{"compound": "Rb2KTcO4", "space_group": "I-4", "system": "at 5 GPa", "method": "LDA", "V/N [Å³ per atom]": 17}
{"compound": "C₄SiTiV₂", "space_group": "P3m1, #156", "method": "HSE06", "V/N [Å³ per atom]": 11}
{"compound": "MgRhRuZr", "space_group": "P4mm, #99", "method": "rSCAN", "V/N [Å³ per atom]": 16}
{"compound": "La2NiP2", "space_group": "I4/mmm", "system": "+1.5% biaxial strain in the (100) plane", "method": "r2SCAN", "V/N [Å³ per atom]": 25}
{"compound": "BaClF", "space_group": "P6̄m2, #187", "method": "LDA", "V/N [Å³ per atom]": 23, "expt.": "BaClF (P4/nmm): volume = 23.56 Å³/atom (diffraction)"}
{"compound": "CrF3", "space_group": "R-3c", "method": "r2SCAN", "V/N [Å³ per atom]": 12}
{"compound": "MoPt₂W", "space_group": "Pmmm, #47", "method": "revTPSS", "V/N [Å³ per atom]": 15}
{"compound": "NiAs-type AlP", "space_group": "P6₃/mmc, #194", "system": "pressure: 2 GPa", "method": "PBEsol", "V/N [Å³ per atom]": 16}
{"compound": "AuTa", "space_group": "Pm3̄m, #221", "system": "(1,1) superlattice", "method": "PBEsol", "V/N [Å³ per atom]": 17}
{"compound": "Al₄CuIr₅", "space_group": "P4/mmm, #123", "method": "PET-OMat-S (machine-learned potential)", "V/N [Å³ per atom]": 14}
{"compound": "kesterite Cu₂Se₄SnZn", "space_group": "I4̄, #82", "system": "-1% strain applied along the [001] axis", "method": "r2SCAN", "V/N [Å³ per atom]": 23, "expt.": "unstrained Cu2Se4SnZn (I-42m): volume = 22.93 Å³/atom (diffraction)"}
{"compound": "CaCdS₃Zn", "space_group": "Cm, #8", "method": "r2SCAN", "V/N [Å³ per atom]": 25}
{"compound": "Al₃Bi₂GaP₂", "space_group": "R3m, #160", "system": "ε_biax = -0.75% in the (0001) plane", "method": "PBEsol+D3(BJ)", "V/N [Å³ per atom]": 25}
{"compound": "NiAs-type NbS", "space_group": "P63/mmc", "method": "PET-MAD-S 1.6 (machine-learned potential)", "V/N [Å³ per atom]": 16, "expt.": "volume = 15.42 Å³/atom (diffraction)"}
{"compound": "MgS₂Te₂Zn₃", "space_group": "R3m, #160", "method": "rev-vdW-DF2", "V/N [Å³ per atom]": 25}
{"compound": "CaO₆Pb₂W", "space_group": "C2/m, #12", "method": "r2SCAN", "V/N [Å³ per atom]": 14}